[HSE] Zn3Cd4S5Te2 in R3m, +1% biaxial strain parallel to (0001): volume = 25.9 Å³ per atom
[SCAN+rVV10] ordered RbLiMg0.5Zn0.5Se2 in C222: volume = 24.7 Å³ per atom
[HSE] BaAgP in P63/mmc: volume = 26.1 Å³ per atom [lab value: volume 25.76 Å³/atom (diffraction)]
[SevenNet-l3i5 (machine-learned potential)] SrCa2P2 in P-3m1: volume = 28.8 Å³ per atom
[PET-OMat-S+D3(BJ) (machine-learned potential)] lutetium oxyiodide (LuOI) in P4/nmm: volume = 21.9 Å³ per atom [lab value: volume 22.80 Å³/atom (293 K, diffraction)]
[PET-MAD-S 1.6 (machine-learned potential)] hexagonal chromium disilicide, -3% biaxial strain parallel to (0001): volume = 11.2 Å³ per atom [lab value: unstrained CrSi2 (P6422): volume 12.02 Å³/atom (diffraction)]
[r2SCANh+SOC] ordered Cd0.6Hg0.4S0.2Te0.8 in R3m: volume = 32.9 Å³ per atom
[PET-OMat-S+D3(BJ) (machine-learned potential)] AgNa2Cl3 in I4/mmm: volume = 21.3 Å³ per atom
[DFT-LDA] CsRbSn2O3 in R-3m, -0.8% biaxial strain in the (10-10) plane: volume = 23.1 Å³ per atom
[MACE-MPA-0+D3(BJ) (machine-learned potential)] zinc tungstate (ZnWO4) in P2/c, ε_[010] = -2%, uniaxial: volume = 11.3 Å³ per atom [lab value: unstrained ZnWO4 (P2/c): volume 11.03 Å³/atom (diffraction)]
[HSEsol] ordered NaIn0.5Ga0.5Te2 in I-4, P = 8 GPa: volume = 26.3 Å³ per atom
[PET-OMAD-S (machine-learned potential)] Cd2GeSiAs4 in I-4, at 3 GPa: volume = 23.3 Å³ per atom
[PET-OMat-S (machine-learned potential)] PdLaAs in F-43m: volume = 24.3 Å³ per atom
[HSE] PtMoTi2 in Fm-3m: volume = 15.2 Å³ per atom
[HSE] ordered CuIn0.5Ga0.5TeSe in P1: volume = 26.2 Å³ per atom
[HSE] ScAgCuCd in F-43m: volume = 17.9 Å³ per atom